DFT results

compound & symmetry & case & theory & remark & result & expt. \\
\hline
triclinic V$_{3}$MnRe$_{2}$Co$_{3}$Pt$_{3}$ & P$\bar{1}$ & - & DFT-PBEsol & doubtful: it relaxed to a cell whose proportions differ from the given one's by over 8% & magnetic moment 0.2 μB/atom & - \\
trigonal V$_{2}$W$_{7}$(10$\bar{1}$0) surface & P$\bar{3}$m1 & 15.2 Å film & PET-MAD-S 1.6 (machine-learned potential) & - & surface energy 3.7 J m⁻² & - \\
monoclinic TlCu$_{3}$S$_{2}$(100) surface & C2/m & 13.3 Å film & DFT-PBEsol & - & electron affinity 3.9 eV & - \\
rhombohedral Sc$_{4}$IrCoNi$_{2}$(11$\bar{2}$0) surface & R$\bar{3}$m & 6.6 Å film & DFT-HSE06 & - & density of states N(E) averaged over approximately E$_{F}$ ± 0.2 eV 0.544 states/eV per atom & - \\
orthorhombic Ta$_{3}$MoSi$_{2}$ & Fmm2 & - & BEEF-vdW & - & density of states N(E) averaged over approximately E$_{F}$ ± 0.4 eV 0.695 states/eV per atom & - \\
cubic La$_{2}$IrPd(110) surface & Fm$\bar{3}$m & 7.6 Å film & PBEsol+DMFT & - & calculated electronic band gap 0.0 eV & - \\
tetragonal Cu$_{2}$BiInSe$_{4}$ & I$\bar{4}$2m & bismuth-site titanium, 1 in 4 & DFT-PBEsol & doubtful & net spin magnetization integrated over the cell 0.111 μB; largest on-site spin moment 0.092 μB & - \\
half-Heusler lithium zinc arsenide(110) surface & - & 16.6 Å film & rev-vdW-DF2 & - & VBM depth below vacuum 4.1 eV & - \\
tetragonal Ti$_{3}$Ag$_{2}$Al & P4/mmm & - & GAM & - & magnetic moment 0.1 μB/atom & - \\
monoclinic YFeRuAsP & C2 & - & DFT-HSE06 & - & volume 15 A^3/atom & - \\
orthorhombic Ti$_{6}$W$_{3}$Co$_{2}$Ni & Cmmm & - & DFT-PBEsol & - & formation energy from the elements -0.2 eV/atom & - \\
orthorhombic TiTaMo$_{4}$(010) surface & Cmmm & 14.3 Å film & DFT-HSE06 & - & E$_{vac}$ − E$_{F}$ 3.9 eV & - \\
tetragonal BaVNiAs$_{2}$ & I$\bar{4}$m2 & - & DFT-HSE06 & doubtful & magnetic moment 0.2 μB/atom & - \\
tetragonal TaMo$_{3}$ & P4/mmm & neutral molybdenum vacancy (site 3 of 4), 32-atom cell & DFT-r2SCAN & - & density of states N(E) averaged over approximately E$_{F}$ ± 0.4 eV 0.647 states/eV per atom & - \\
CaSnO3 & Cmcm & (110) surface, 9.0 Å film & PET-OMAD-S (machine-learned potential) & - & surface energy 1.5 J m⁻² & - \\
TaNi2Te2 & Pnma & - & HSE06+D3(BJ) & - & calculated electronic band gap 0.0 eV & - \\
cubic potassium hexafluoromanganate(IV) & - & - & DFT-r2SCAN & - & unit cell dimension a 8.118 Å & a = 8.28 Å (cubic, K2PtCl6 type, X-ray diffraction) \\
WC-type niobium nitride & - & - & DFT-r2SCAN & - & bulk modulus K 332 GPa & NbN (hexagonal epsilon-NbN, P63/mmc): bulk modulus 373.3 GPa (ceramic, 300 K, ultrasonic interferometry) \\
BaCuCrTe3 & P21/m & neutral Te interstitial, 24-atom cell, from the pure elements & DFT (LDA) & doubtful: it includes the strain energy of another functional's geometry & formation enthalpy 0.4 eV & - \\
rhombohedral ZnMn$_{3}$O$_{7}$ & R$\bar{3}$ & neutral oxygen vacancy (next to 3 Mn), 44-atom cell & DFT-HSE06 & not the ground state & calculated highest occupied to lowest unoccupied eigenvalue gap 1.827 eV; net spin magnetization integrated over the cell 38 μB; largest on-site spin moment 3.342 μB & - \\
rhombohedral Al$_{5}$P$_{2}$As$_{2}$Sb & R3m & - & DFT-HSE06 & - & volume 23 A^3/atom & - \\
Te2As2Se & R-3m & - & mTASK & doubtful & hole effective mass (harmonic mean over directions) 0.248 m₀ & - \\
rhombohedral AgCuF$_{6}$ & R$\bar{3}$ & copper-site zinc, 1 in 4 & PET-OMat-S (machine-learned potential) & - & ΔE$_{sub}$ -1.6 eV & - \\
hexagonal SrAuBi(11$\bar{2}$0) surface & P6$_{3}$mc & 9.6 Å film & DFT (LDA) & doubtful: it includes the strain energy of another functional's geometry & surface energy 0.9 J m⁻² & - \\